| formula | space group | system | functional | result | lab value |
|---|---|---|---|---|---|
| Y2Os3Pt | P63/mmc | no spin | DFT (PBE) | volume 18 Å³ per atom | - |
| potassium dithiomolybdate | C2/m, monoclinic | - | DFT (PBE) | volume 25 Å³ per atom | - |
| NaCuFe₂S₄ | Pmn2₁, orthorhombic | element: Fe | PBEsol+U+V (U and V by linear response) | largest moment of an atom by PBEsol+U+V 3.56 μB | - |
| SiO(SO₄) | C2/c, monoclinic | - | DFT (PBE) | net moment 0.0 μB per atom | - |
| divanadium phosphide | Pnma, orthorhombic | - | DFT (r2SCAN) | volume 13 Å³ per atom | - |
| Li₂SnTe₂ | P3̄m1, trigonal | - | r2SCAN+rVV10 | net moment 0.0 μB per atom | - |
| calcium carbonate | P2₁/c, monoclinic | - | DFT (r2SCAN) | density 2.77 g/cm³; energy above competing phases 7 meV/atom; cohesive energy 6.07 eV/atom | CaCO3 (R-3c): density 2.7 g/cm³ (298 K), cohesive energy 5.908 eV per atom (standard enthalpy of atomization) |
| CaCoF₄ | P2/c, monoclinic | - | PBE+U | volume 13 Å³ per atom | - |
| Ba₂ScOsO₆ | P4/mmm, tetragonal | - | DFT (r2SCAN) | density 7.40 g/cm³; cohesive energy 6.08 eV/atom | - |
| zirconia | Cmcm, orthorhombic | - | DFT (PBE) | volume 26 Å³ per atom | ZrO2 (P21/c): volume 11.73 Å³/atom (298 K, diffraction) |
| vanadium(III) fluoride | Fd3̄m, cubic | - | r2SCAN+U+rVV10 | spin polarisation of a current along its best direction 0.0 %; largest altermagnetic splitting 0.00 eV; mean altermagnetic splitting 0.000 eV; lead of the best altermagnetic order over the best other -15.9 meV per magnetic atom | - |
| RbCuSb₂Te₄ | P2₁/m, monoclinic | - | r2SCAN+rVV10 | net moment 0.0 μB per atom | - |
| TlOH·H₂O | Cmc2₁, orthorhombic | - | optB86b-vdW | net moment 0.0 μB per atom | - |
| half-Heusler LiZnAs | F-43m | - | DFT (r2SCAN) | energy of formation -0.6 eV per atom | - |
| Ca2FeTaO6 | R3 | double counting: following, kelvin: 600 | PBEsol+DMFT at 600 K | magnetic ions' share of the states at the poorer edge of the gap by DMFT, taken as 0 if there is no gap or a wide band sets it 4 % | - |
| RbVMoBr₆ | P3m1, trigonal | - | r2SCAN+U+rVV10 | volume 33 Å³ per atom | - |